Simulation summary

compound, space group, case, method, remark, highest-frequency Γ mode without LO–TO splitting [cm-1], experiment
CdSnS₂, R3̄m, cell parameters taken from SnHgS₂, DFT-r2SCAN, without LO-TO splitting, 333, -
CuHf, P4/nmm, -, DFT-PBEsol, without LO-TO splitting, 180, -
β-V₂O₅, P2₁/m, -, rVV10, without LO-TO splitting, 1045, "highest zone-centre phonon 1017 cm⁻¹ (powder, Raman spectroscopy)"
ordered Mg₀.₅Zn₀.₅SnAs₂, I4̄, -, vdW-DF2, without LO-TO splitting, 274, -
LaKS₂, R3̄m, -1.5% strain applied along the [11̄00] axis, PBEsol+D3, without LO-TO splitting, 245, -
TiHf₃CN₃, Pmm2, -, DFT-PBEsol, without LO-TO splitting, 652, -
CdCN₂, R3̄m, +1.5% biaxial strain parallel to (112̄0), DFT-PBEsol, without LO-TO splitting, 2028, -
MoZrTa2Si2, Fmm2, -, DFT-PBEsol, without LO-TO splitting, 429, -
ScLu₂Li₃Te₆, P3̄1m, -, DFT-r2SCAN, without LO-TO splitting, 280, -
CsRb3K2As2, P3m1, -1% uniaxial strain along [0001], DFT-PBEsol, without LO-TO splitting, 125, -
TiTa₅CN₅, P3m1, -, SevenNet-0 (machine-learned potential), without LO-TO splitting, 657, -
Zn3Al, C2/m, +2% biaxial strain in the (010) plane, DFT-HSE06, without LO-TO splitting, 252, -
delafossite LaCuO2, R-3m, "+3% uniaxial strain along [11-20], other dimensions held", DFT-PBEsol, without LO-TO splitting, 631, "unstrained LaCuO2 (3-layer polytype, R-3m): highest zone-centre phonon 652 cm⁻¹ (powder, Raman)"
Ba2ZnH6, P-3m1, -, r2SCAN+D4, without LO-TO splitting, 1243, -
HgRbCsO₂, I4mm, -, DFT-r2SCAN, without LO-TO splitting, 615, -
α-quartz GeO2, P3121, -3% biaxial strain in the (0001) plane, r2SCAN+D3(BJ), without LO-TO splitting, 937, unstrained GeO2 (P3121): highest zone-centre phonon 960 cm⁻¹ (Raman)
ZnLiY₄, P4/mmm, -, MACE-MPA-0 (machine-learned potential), without LO-TO splitting, 291, -
RbCsMgBrCl3, I4mm, +1% biaxial strain in the (001) plane, DFT-PBEsol, without LO-TO splitting, 270, -
Ga₂BAs₃, P3m1, -, DFT-PBEsol, without LO-TO splitting, 629, -
SnCdSeTe, R3̄m, -, PET-OMat-S (machine-learned potential), without LO-TO splitting, 140, -
VPb₂O₄, I4/mmm, -, DFT-r2SCAN, without LO-TO splitting, 526, -
Sn₂AlMgBa, I4̄m2, +1.5% shear deformation between [001] and [100], DFT-PBEsol, without LO-TO splitting, 238, -
ordered Zr₀.₅Ti₀.₅SiO₄, Immm, -, DFT-r2SCAN, without LO-TO splitting, 883, -
ordered SbSeBr₀.₂₅Cl₀.₇₅, P3m1, "-3.6% strain along [11̄00], no Poisson relaxation", rVV10, without LO-TO splitting, 216, -